Calculated properties

| Crystal | Space group | Case | Method | Remark | Result | observed |
|---|---|---|---|---|---|---|
| orthorhombic aluminum orthotantalate | Cmmm | - | r²SCAN | - | volume 10.3 A^3/atom | AlTaO4 (C2/m): volume 11.73 Å³/atom (diffraction) |
| orthorhombic zirconium oxide | Pbcn | - | r²SCAN | - | volume 12.4 A^3/atom | ZrO2 (P21/c): volume 11.74 Å³/atom (diffraction) |
| tetragonal In$_{8}$MgCu$_{7}$Te$_{16}$ | I$\bar{4}$ | - | HSEsol | - | E$_{f}$ -0.40 eV atom⁻¹ | - |
| monoclinic CdCu$_{2}$SiSeS$_{3}$ | Cm | - | r2SCAN, without spin-orbit coupling, over all directions | - | conduction-band effective mass 0.21 mₑ | - |
| orthorhombic Ir$_{5}$Ru | Cmmm | (111) surface plane | r²SCAN | - | surface energy γ 3.05 J m-2 | - |
| La3Co2TlSn6 | Cmmm | - | r2SCAN+rVV10 | the magnetic order is undecided | total magnetic moment per atom 0.13 μB per atom | - |
| SnCoNb half-Heusler | - | - | HSE06 | - | calculated band gap 1.45 eV | - |
| AgCdGaTe3 | Cm | (100) surface | r²SCAN | may be polar | surface energy γ 0.31 J m-2 | - |
| BiAuW2O8 | C2/m | (010) surface | HSE06, with the vacuum from r2SCAN+rVV10 | - | HSE06 ionization potential 5.61 eV; hybrid-functional (HSE06) electron affinity at the most stable facet 2.27 eV | - |
| orthorhombic Hg$_{7}$MgRb$_{16}$F$_{32}$ | Pmmm | - | r2SCAN0 | - | calculated band gap 4.70 eV | - |
| ErAgSn2 | P4/mmm | - | r2SCAN+rVV10 | - | volume 22.6 A^3/atom | - |
| tetragonal calcium hexafluoroarsenate | P$\bar{4}$m2 | - | HSE06+D3 | - | calculated band gap 8.21 eV | - |
| pyrochlore La2Hf2O7 | Fd-3m | interstitial S | r2SCAN, against HSE06's band edges | - | donor level below the CBM 3.42 eV; acceptor energy level E$_{A}$ measured from the top of the valence band 3.22 eV; deepest defect transition level, from the nearer of the VBM and CBM 2.76 eV | - |
| orthorhombic Sn$_{7}$Rh$_{2}$Sr$_{3}$ | Cmmm | (100) surface plane | r²SCAN | - | surface energy γ 0.71 J m-2 | - |
| CdAlSbTe | R3m | - | r2SCAN+rVV10 | - | shear modulus 22 GPa; modulus of elasticity in tension 58 GPa | - |
| tetragonal Zr$_{2}$N | P4$_{2}$/mnm | (111) surface plane | r2SCAN+rVV10 | - | surface energy γ 2.29 J m-2 | - |
| monoclinic As$_{2}$Te$_{2}$Se | C2/m | - | HSE06 | - | calculated band gap 1.01 eV | As2Te2Se (amorphous): optical gap 0.83 eV (298 K, photon energy where absorption coefficient is about 8 cm-1, optical transmission) |
| monoclinic WLuO$_{4}$ | P2/c | - | r2SCANh | - | volume 11.7 A^3/atom | - |
| tetragonal SnTlKSe$_{5}$ | I4/mcm | - | r2SCAN+rVV10 | - | total magnetic moment per atom 0.00 μB per atom | - |
| Ho2MgTiO6 | P21/c | - | HSE06 | - | density ρ 7.44 g cm⁻³; formation energy ΔE$_{cp}$ relative to the most competing phases 11 meV atom⁻¹ | - |
| rhombohedral Al$_{3}$CuHf$_{2}$ | R$\bar{3}$m | (10$\bar{1}$1) surface plane | r²SCAN | - | surface energy γ 1.87 J m-2 | - |
| orthorhombic Ga4CaBaO8 | Imm2 | - | r²SCAN | - | shear modulus 45 GPa; modulus of elasticity in tension 116 GPa | - |
| tetragonal Al$_{5}$Mn$_{3}$ | I4/mmm | - | r²SCAN | - | surface energy of the most stable facet and termination 1.10 J m-2; work function Φ for the most stable facet and termination 4.33 eV | - |
| orthorhombic Ga$_{2}$Y$_{5}$O$_{2}$ | Imma | - | r²SCAN | - | E$_{f}$ -1.69 eV atom⁻¹ | - |